Calculated properties

[BLYP] rhombohedral Al3 O8 Sc1 Zn2 (R-3m, no. 166): electron effective mass = 0.38 m₀
[PBE+D3(BJ)] HfZrS4 (P-3m1), -1.5% uniaxial strain along [1-100]: a-axis length = 3.577 Å, c = 22.99 Å, calculated density = 5.138 g/cm³, average nearest-neighbour interatomic distance = 2.534 Å, minimum first-shell distance around Zr = 2.541 Å, distance from zirconium to the furthest atom in its first coordination sphere = 2.553 Å
[DFT (PBEsol)] monoclinic Co3 Fe1 (C2/m, no. 12), -2.4% isotropic strain within the (001) plane: distance from cobalt to the furthest atom in its first coordination sphere = 2.517 Å, strain along the (001) plane normal = 2.416 %
[DFT (PBEsol)] hexagonal Fe4 Mn1 Ta1 (P6₃mc, no. 186): formation energy = -0.12 eV atom⁻¹
[DFT (PBE)] monoclinic Ni1 Si8 Ti7 (Cm, no. 8), -1.5% isotropic strain within the (001) plane: a-axis length = 9.775 Å, lattice parameter b = 7.119 Å, c = 6.704 Å, calculated density = 4.403 g/cm³, average nearest-neighbour interatomic distance = 2.439 Å, minimum first-shell distance around Si = 2.360 Å
[DFT (r2SCAN)] trigonal Ga3 P2 Sb1 (P3m1, no. 156), -3% isotropic strain within the (0001) plane: V/N = 21.9 Å³/atom
[DFT (PBE)] tetragonal GeO₂, +0.75% isotropic strain within the (110) plane (remark: without LO-TO splitting): ω_max(Γ) = 773 cm⁻¹ [experiment: unstrained GeO2 (rutile, P42/mnm): highest zone-centre phonon = 870 cm⁻¹ (single crystal, nonpolarized backscattering Raman)]
[DFT (r2SCAN)] trigonal Mo3 N6 Nb2 Ti1 (P3m1, no. 156), applied [11-20]–[1-100] shear of +6.75%: density of electronic states g(E) within roughly 0.4 eV on either side of the Fermi level = 0.415 states/eV per atom, strain-induced change in total energy = 22.46 meV atom⁻¹, tangential stress = 10.84 GPa
[MACE-MPA-0 (machine-learned potential)] Br4 Cu1 Ga1, nanosheet, under an in-plane biaxial strain of +4%: strain-induced change in total energy = 12.65 meV atom⁻¹, mean in-plane stress (σxx + σyy)/2 (negative in compression) = 1.042 N/m
[DFT (PBEsol)] trigonal ordered CuGa₀.₅Al₀.₅O₂ (P-3m1, no. 164), -3% isotropic strain within the (0001) plane: strain along the (0001) plane normal = 1.132 %
[SevenNet-l3i5 (machine-learned potential)] LiAgCl2 (R-3m) (remark: without LO-TO splitting): ω_max(Γ) = 253 cm⁻¹
[SCAN] monoclinic ordered LiTa₀.₅Nb₀.₅O₃ (Cm, no. 8): computed smallest valence-to-conduction band gap at the same k-point = 3.676 eV
[DFT (PBE)] orthorhombic Si2 Ti1 V1 (Cmmm, no. 65): V/N = 13.8 Å³/atom
[DFT (PBEsol)] BaHfO2S (P4/mmm): computed VBM–CBM gap = 1.99 eV
[DFT (LDA)] tetragonal Ba2 Nb1 O6 Ru1 (P4/mmm, no. 123): V/N = 12.8 Å³/atom
[DFT (PBE)] orthorhombic As1 Te4 V1 (Cmmm, no. 65), external pressure of 0.5 GPa: a-axis length = 9.210 Å, lattice parameter b = 9.259 Å, c = 4.169 Å, calculated density = 5.943 g/cm³, average nearest-neighbour interatomic distance = 2.707 Å
[DFT (LDA)] hexagonal Gd₂O₃: computed VBM–CBM gap = 2.79 eV [experiment: Gd2O3 (cubic, Ia-3): band gap = 5.4 eV]
[DFT (LDA)] Bi2 Se1 Te2, nanosheet: lowest optical phonon frequency at Γ (imaginary shown as negative) = 40.25 cm⁻¹
[DFT (r2SCAN)] trigonal Al3 Pt2 (P-3m1, no. 164): a-axis length = 4.206 Å, c = 5.194 Å, calculated density = 9.829 g/cm³, average nearest-neighbour interatomic distance = 2.513 Å [experiment: a = 4.208, c = 5.172 Å (Ni2Al3 type); Al3 Pt2 (phase not stated): density = 9.862 g/cm³ (phase stable below 1794 K, X-ray)]
[PET-OMAD-S (machine-learned potential)] orthorhombic Ge1 Hf1 Si1 Ta1 (Pmm2, no. 25) (remark: doubtful: it relaxed to a cell whose proportions differ from the given one's by over 8%; without LO-TO splitting): ω_max(Γ) = 376 cm⁻¹
[DFT (LDA)] hexagonal La2 S1 Se2 (P-6m2, no. 187), -1.5% isotropic strain within the (10-10) plane: V/N = 32.5 Å³/atom
[HSE06@PBE] CaCd2ZnO4 (Pm): computed VBM–CBM gap = 2.01 eV
[DFT (LDA)] Cr1 Te2, nanosheet, +0.8% uniaxial strain along the shortest lattice vector: density of electronic states g(E) within roughly 0.2 eV on either side of the Fermi level = 0.632 states/eV per atom, spin polarization P close to the Fermi level = 71.63 %, largest single-site spin moment (m_max) = 2.955 Bohr magnetons, strain-induced change in total energy = 0.350 meV atom⁻¹, uniaxial membrane stress (negative in compression) = 0.370 N/m
[LDA+U] Sc2O3 (P-3m1): computed VBM–CBM gap = 3.41 eV [experiment: Sc2O3 (Ia-3): band gap = 6.0 eV (approximate)]